Simulation summary

* GaInO3 [P63/mmc], -0.8% biaxial strain in the (0001) plane: LDA volume 11.1 A^3/atom [experimental value: unstrained GaInO3 (P63/mmc): volume = 11.42 Å³/atom (diffraction)]
* ordered Sn0.3125Ge0.6875 [Pm]: r2SCAN enthalpy of formation 0.08 eV/atom
* SZn [P63mc], +0.8% biaxial strain in the (11-20) plane: Stillinger-Weber (force field) volume 19.9 A^3/atom [experimental value: unstrained SZn (16-layer polytype, P63mc): volume = 19.78 Å³/atom (diffraction)]
* orthorhombic GeS [Pnma], +2% biaxial strain in the (100) plane: rev-vdW-DF2 lattice parameter along the a axis 10.48 Å, lattice constant b 3.746 Å, c-axis length 4.393 Å, ρ 4.032 g/cc, mean distance to the closest neighbouring atom 2.449 Å, minimum first-shell distance around S 2.449 Å [experimental value: GeS (orthorhombic layered, Pnma): a = 10.494, b = 3.642, c = 4.305 Å (single crystal, 300 K, single-crystal XRD, on the paper's own axes); unstrained GeS (orthorhombic, B16 type, Pnma): density = 4.2 g/cm³]